DFT results

KLaO2 (potassium lanthanum oxide) (R-3m) / r2SCAN meta-GGA / highest mode slope: 4.6 cm-1/GPa / highest mode Gruneisen parameter: 0.74 / least Gruneisen parameter of modes from 50 cm-1: 0.43 / bulk modulus: 68 GPa
Mg2Si2As3P (C2) / r2SCAN meta-GGA / highest mode slope: 9.2 cm-1/GPa / highest mode Gruneisen parameter: 1.39 / least Gruneisen parameter of modes from 50 cm-1: -1.3 / bulk modulus: 68 GPa
Ba3CaIr2O9 (P-3m1) / r2SCAN meta-GGA / highest mode slope: 6.4 cm-1/GPa / highest mode Gruneisen parameter: 1.17 / least Gruneisen parameter of modes from 50 cm-1: 0.6 / bulk modulus: 141 GPa
BaNi2P2O8 (R-3) / r²SCAN+U / highest mode slope: 6.6 cm-1/GPa / highest mode Gruneisen parameter: 0.40 / least Gruneisen parameter of modes from 50 cm-1: 0.0 / bulk modulus: 71 GPa
HoCo3B2 (holmium cobalt boride) (P6/mmm) / r2SCAN meta-GGA / highest mode slope: 5.6 cm-1/GPa / highest mode Gruneisen parameter: 1.93 / least Gruneisen parameter of modes from 50 cm-1: 0.58 / bulk modulus: 212 GPa
BeCdGe2As4 (I-4) / r2SCAN meta-GGA / highest mode slope: 11.4 cm-1/GPa / highest mode Gruneisen parameter: 1.65 / least Gruneisen parameter of modes from 50 cm-1: -1.0 / bulk modulus: 68 GPa
AuLaSrSe2S (Cmcm) / r²SCAN+rVV10 / highest mode slope: 6.2 cm-1/GPa / highest mode Gruneisen parameter: 1.38 / least Gruneisen parameter of modes from 50 cm-1: 0.7 / bulk modulus: 55 GPa
BaGa2H2 (barium gallium hydride) (P-3m1) / r2SCAN meta-GGA / highest mode slope: 12.7 cm-1/GPa / highest mode Gruneisen parameter: 0.38 / least Gruneisen parameter of modes from 50 cm-1: 0.37 / bulk modulus: 45 GPa
BaPtGe (P213) / r2SCAN meta-GGA / highest mode slope: 6.2 cm-1/GPa / highest mode Gruneisen parameter: 1.95 / least Gruneisen parameter of modes from 50 cm-1: -0.3 / bulk modulus: 73 GPa
TlHf2C MAX phase / r2SCAN meta-GGA / highest mode slope: 4.6 cm-1/GPa / highest mode Gruneisen parameter: 1.06 / least Gruneisen parameter of modes from 50 cm-1: 1.06 / bulk modulus: 137 GPa
AgCO2 (P2_1/c) / r2SCAN meta-GGA / highest mode slope: 2.4 cm-1/GPa / highest mode Gruneisen parameter: 0.05 / least Gruneisen parameter of modes from 50 cm-1: -0.1 / bulk modulus: 32 GPa
Ba-Al compound Ba3Al5 (P6_3/mmc) / r2SCAN meta-GGA / highest mode slope: 9.7 cm-1/GPa / highest mode Gruneisen parameter: 1.11 / least Gruneisen parameter of modes from 50 cm-1: 0.75 / bulk modulus: 35 GPa
ScNi2Si3 (scandium nickel silicide) (I4/mmm) / r2SCAN meta-GGA / highest mode slope: 4.6 cm-1/GPa / highest mode Gruneisen parameter: 1.47 / least Gruneisen parameter of modes from 50 cm-1: 0.0 / bulk modulus: 148 GPa
Ba3Mo2O8 (barium molybdenum oxide) (C2) / r²SCAN+U / highest mode slope: 4.1 cm-1/GPa / highest mode Gruneisen parameter: 0.27 / bulk modulus: 56 GPa
τ-AlMn / r2SCAN meta-GGA / highest mode slope: 7.1 cm-1/GPa / highest mode Gruneisen parameter: 2.09 / least Gruneisen parameter of modes from 50 cm-1: 1.6 / bulk modulus: 95 GPa
PdGaCrO6 (palladium gallium chromium oxide) (P4_2nm) / r2SCAN meta-GGA / highest mode slope: 5.6 cm-1/GPa / highest mode Gruneisen parameter: 1.72 / least Gruneisen parameter of modes from 50 cm-1: -4.7 / bulk modulus: 230 GPa
aragonite-type EuCO3 / r2SCAN meta-GGA / highest mode slope: 3.1 cm-1/GPa / highest mode Gruneisen parameter: 0.13 / least Gruneisen parameter of modes from 50 cm-1: -0.6 / bulk modulus: 63 GPa
Be2KB3O7 (C2/c) / r2SCAN meta-GGA / highest mode slope: 6.0 cm-1/GPa / highest mode Gruneisen parameter: 0.19 / least Gruneisen parameter of modes from 50 cm-1: -0.31 / bulk modulus: 47 GPa
cubic V2ZrO7 (Pa-3) / r2SCAN meta-GGA / highest mode slope: 9.4 cm-1/GPa / highest mode Gruneisen parameter: 0.69 / bulk modulus: 77 GPa [expt.: bulk modulus 17 GPa (high-pressure synchrotron X-ray powder diffraction)]
YMn2Ge2 (yttrium manganese germanide) (I4/mmm) / r2SCAN meta-GGA / highest mode slope: 4.4 cm-1/GPa / highest mode Gruneisen parameter: 1.47 / least Gruneisen parameter of modes from 50 cm-1: 1.2 / bulk modulus: 85 GPa
Bi12TiO20 (bismuth titanium oxide) (I23) / r2SCAN meta-GGA / highest mode slope: 5.1 cm-1/GPa / highest mode Gruneisen parameter: 0.44 / least Gruneisen parameter of modes from 50 cm-1: 0.12 / bulk modulus: 62 GPa
Cr3Ba2As2O2 (I4/mmm) / r2SCAN meta-GGA / highest mode slope: 9.6 cm-1/GPa / highest mode Gruneisen parameter: 1.55 / least Gruneisen parameter of modes from 50 cm-1: 0.4 / bulk modulus: 71 GPa
Mn3Ni20P6 (Fm-3m) / r2SCAN meta-GGA / highest mode slope: 3.8 cm-1/GPa / highest mode Gruneisen parameter: 1.63 / least Gruneisen parameter of modes from 50 cm-1: 1.0 / bulk modulus: 199 GPa
Hf3Cu4Ge2 (hafnium copper germanide) (P-62m) / r2SCAN meta-GGA / highest mode slope: 2.8 cm-1/GPa / highest mode Gruneisen parameter: 1.75 / least Gruneisen parameter of modes from 50 cm-1: 1.55 / bulk modulus: 154 GPa
α-NbBiO4 / r2SCAN meta-GGA / highest mode slope: 3.2 cm-1/GPa / highest mode Gruneisen parameter: 0.33 / least Gruneisen parameter of modes from 50 cm-1: -3.4 / bulk modulus: 89 GPa
V2WO8 (vanadium tungsten oxide) (Cm) / r2SCAN meta-GGA / highest mode slope: -7.5 cm-1/GPa / highest mode Gruneisen parameter: -0.47 / least Gruneisen parameter of modes from 50 cm-1: -1.69 / bulk modulus: 65 GPa
Ba5P4 (barium phosphide) (Cmce) / r²SCAN+rVV10 / highest mode slope: 5.7 cm-1/GPa / highest mode Gruneisen parameter: 0.60 / least Gruneisen parameter of modes from 50 cm-1: -0.1 / bulk modulus: 39 GPa
ScInO3 (scandium indium oxide) (R-3) / r2SCAN meta-GGA / highest mode slope: 4.9 cm-1/GPa / highest mode Gruneisen parameter: 1.42 / least Gruneisen parameter of modes from 50 cm-1: 0.84 / bulk modulus: 181 GPa
CaZnTi2O6 (calcium zinc titanium oxide) (C2/c) / r2SCAN meta-GGA / highest mode slope: 6.0 cm-1/GPa / highest mode Gruneisen parameter: 0.62 / least Gruneisen parameter of modes from 50 cm-1: -1.1 / bulk modulus: 87 GPa
NaAlGe (P4/nmm) / r2SCAN meta-GGA (remark: In frozen waves, with the same functional and other k-points, the mode nearest to the one at 65 cm⁻¹ lies at 75, so that frequency is doubtful) / highest mode slope: 6.8 cm-1/GPa / highest mode Gruneisen parameter: 0.79 / least Gruneisen parameter of modes from 50 cm-1: 0.79 / bulk modulus: 41 GPa
Sc-Ni-Sn compound ScNiSn (P-62m) / r2SCAN meta-GGA / highest mode slope: 3.7 cm-1/GPa / highest mode Gruneisen parameter: 1.73 / least Gruneisen parameter of modes from 50 cm-1: 1.1 / bulk modulus: 114 GPa
CdSiAsP (I2_12_12_1) / r2SCAN meta-GGA / highest mode slope: 9.3 cm-1/GPa / highest mode Gruneisen parameter: 1.52 / least Gruneisen parameter of modes from 50 cm-1: -1.6 / bulk modulus: 75 GPa